Formula, Symmetry, Case, experimental value, Method, Calculated smallest direct gap [eV]
CdI2-type HfSe2, -, "2D slab, 4-layer", "bulk HfSe2 (1T, P-3m1): smallest direct gap = 2.02 eV (reflectivity)", rVV10, 1.405
In6TeSe2S3, Cm, "sheet, 1 layer", -, r2SCAN+D3(BJ), 1.982
KSbSe2, P2/c, "(001) facet, 12.5 Å thick film", -, LDA, 0.967
ε-GaTe, P-6m2, -, "GaTe (P63/mmc): smallest direct gap = 1.45 eV (film, optical transmission)", HSE06@PBE, 1.286
tetradymite-type Bi2SeTe2, -, "2D slab, 3-layer", Bi2SeTe2 (R-3m): band gap = 0.3 eV (n-type), r2SCAN+D3(BJ), 0.710
GaAlAsP, Cm, -, -, r2SCAN+D4, 2.098
YInScAlN4, Cm, "(010) surface, 7.0 Å film", -, PBE, 1.468
trigonal Te, P3_121, "(0001) facet, 11.9 Å thick film", bulk Te (P3121): band gap = 0.34 eV (direct), PBEsol, 0.504